Computed values

With PBEsol, we obtain for a neutral O vacancy (site 5 of 5) in V2O5 (Cc) (28-atom cell) a calculated largest spacing between adjacent energy levels near the Fermi level of 1.197 eV and a calculated energy gap between occupied and unoccupied states of 0.000 eV. Experiment gives undoped V2O5 (orthorhombic, Pmmn) an optical gap of 2.2 eV (single crystal, optical absorption edge).

Calculations on a Cd_{Na}[0] center (site 2 of 2) in sodium cadmium tin chloride Na2CdSnCl6 (No. 146) (periodic cell with 30 atoms) with DD-RSH-CAM yield a calculated largest spacing between adjacent energy levels near the Fermi level of 2.218 eV, a calculated energy gap between occupied and unoccupied states of 2.193 eV, a net spin magnetic moment per cell of 1 μ_B and a maximum site-projected spin moment of 0.386 μ_B.

Calculations on a Br_{I} center (3-fold site) in Zr6CI12 (No. 148) (site fraction 1/24) with revPBE0 (remark: doubtful) yield a calculated largest spacing between adjacent energy levels near the Fermi level of 1.410 eV and a calculated energy gap between occupied and unoccupied states of 1.410 eV.

Calculations on an O_{i}[0] center in Ga6PAs3Sb2 (No. 21) (periodic cell with 24 atoms) with PBE0-1/3 yield a calculated largest spacing between adjacent energy levels near the Fermi level of 2.074 eV and a calculated energy gap between occupied and unoccupied states of 2.074 eV.

With HSE06, we obtain for α-BeO a calculated largest spacing between adjacent energy levels near the Fermi level of 9.637 eV and a calculated energy gap between occupied and unoccupied states of 9.637 eV. Measurements on it find a band gap of 10.6 eV (wurtzite).

With r2SCAN, we obtain for a Pt_{Lu} center in fergusonite LuNbO4 (site fraction 1/4) a calculated largest spacing between adjacent energy levels near the Fermi level of 0.868 eV and a calculated energy gap between occupied and unoccupied states of 0.868 eV.

Calculations on Zr2Sn4S5ClSe6 (No. 6) (closely spaced impurity pair) with r2SCAN+D3(BJ) yield a calculated largest spacing between adjacent energy levels near the Fermi level of 0.202 eV and a calculated energy gap between occupied and unoccupied states of 0.000 eV.

With HSE06, we obtain for a Pb_{Al} center (site 2 of 4) in indium gallium aluminum phosphide InGa3Al4P8 (No. 160) (site fraction 1/12) (remark: doubtful: the k-mesh, or the interpolation on it, may be too coarse) a calculated largest spacing between adjacent energy levels near the Fermi level of 0.674 eV, a net spin magnetic moment per cell of 1 μ_B and a maximum site-projected spin moment of 0.118 μ_B.

With LDA, we obtain for a S_{Br} center in hexagonal LaBr3 (site fraction 1/18) a calculated largest spacing between adjacent energy levels near the Fermi level of 2.741 eV and a calculated energy gap between occupied and unoccupied states of 0.400 eV. Measurements on undoped LaBr3 (P63/m) find a band gap of 5.3 eV.

With HSE06, we obtain for a Hg_{B} center (next to 2 As and 2 Sb) in B5P2As2Sb (No. 44) (site fraction 1/25) a calculated largest spacing between adjacent energy levels near the Fermi level of 0.469 eV and a calculated energy gap between occupied and unoccupied states of 0.000 eV.

Calculations on antifluorite Li2O with MN15-L yield a calculated largest spacing between adjacent energy levels near the Fermi level of 5.372 eV and a calculated energy gap between occupied and unoccupied states of 5.372 eV. Measurements on it find a band gap of 8.0 eV.

With r2SCAN, we obtain for a Ge_{i}[0] center in YAlGe2O7 (No. 5) (periodic cell with 33 atoms) a calculated largest spacing between adjacent energy levels near the Fermi level of 2.580 eV and a calculated energy gap between occupied and unoccupied states of 2.580 eV.

Calculations on RbScCr2O8 (C2/m) with evGW@r2SCAN yield a calculated largest spacing between adjacent energy levels near the Fermi level of 5.943 eV and a calculated energy gap between occupied and unoccupied states of 5.943 eV.

Calculations on Ga substituting for Hg in Hg2ZnS3 (C2) (12.5% Ga) with r2SCAN50 (remark: doubtful: the run may have ended in a false, metastable or unconverged electronic or spin state) yield a calculated largest spacing between adjacent energy levels near the Fermi level of 1.748 eV, a calculated energy gap between occupied and unoccupied states of 0.000 eV, a net spin magnetic moment per cell of 0.500 μ_B and a maximum site-projected spin moment of 0.151 μ_B.

With HISS, we obtain for a F_{O} center (5-fold site) in sodium gold cobalt oxide Na2AuCoO4 (No. 38) (site fraction 1/16) (remark: not the ground state) a calculated largest spacing between adjacent energy levels near the Fermi level of 3.783 eV, a calculated energy gap between occupied and unoccupied states of 3.783 eV, a net spin magnetic moment per cell of 9 μ_B and a maximum site-projected spin moment of 2.584 μ_B.

With rVV10, we obtain for ordered WSe0.5Te1.5 (No. 8) a calculated largest spacing between adjacent energy levels near the Fermi level of 0.765 eV and a calculated energy gap between occupied and unoccupied states of 0.765 eV.

With PBEsol, we obtain for an I_{Te} center (next to 2 Cd and 2 Mg) in MgCd2STe2 (No. 8) (site fraction 1/12) a calculated largest spacing between adjacent energy levels near the Fermi level of 0.978 eV and a calculated energy gap between occupied and unoccupied states of 0.000 eV.

Calculations on a neutral Se vacancy (site 2 of 4) in Hg2Zn5Se7 (Imm2) (28-atom cell) with mTASK yield a calculated largest spacing between adjacent energy levels near the Fermi level of 1.883 eV and a calculated energy gap between occupied and unoccupied states of 1.883 eV.

Calculations on BaHf2O5 (C2/m) with r2SCAN yield a calculated largest spacing between adjacent energy levels near the Fermi level of 4.098 eV and a calculated energy gap between occupied and unoccupied states of 4.098 eV.

Calculations on the hafnium zirconium titanium oxide Hf2ZrTiO8 (No. 6) with PBEsol yield a calculated largest spacing between adjacent energy levels near the Fermi level of 2.287 eV and a calculated energy gap between occupied and unoccupied states of 2.287 eV.

With HSEsol, we obtain for a Cu_{Cd} center (site 1 of 3) in magnesium cadmium mercury sulfide MgCd3Hg3S7 (No. 1) (site fraction 1/6) a calculated largest spacing between adjacent energy levels near the Fermi level of 1.102 eV and a calculated energy gap between occupied and unoccupied states of 0.000 eV.

Calculations on an Au_{Zn} center (site 1 of 2) in Zn2SiO4 (No. 148) (site fraction 1/12) with DD-RSH-CAM (remark: doubtful) yield a calculated largest spacing between adjacent energy levels near the Fermi level of 4.210 eV. When undoped Zn2SiO4 (willemite, R-3) is measured, the band gap is 5.4 eV.

Calculations on σ-Ni2P2O7 with HSE06 (remark: not the ground state) yield a calculated largest spacing between adjacent energy levels near the Fermi level of 5.087 eV, a calculated energy gap between occupied and unoccupied states of 5.087 eV and a maximum site-projected spin moment of 1.780 μ_B.

With GW (G₀W₀@PBEsol), we obtain for a Li_{Na}[0] center in sodium lithium rhodium hydride Na2LiRhH6 (No. 164) (periodic cell with 60 atoms) a calculated largest spacing between adjacent energy levels near the Fermi level of 4.653 eV and a calculated energy gap between occupied and unoccupied states of 4.653 eV.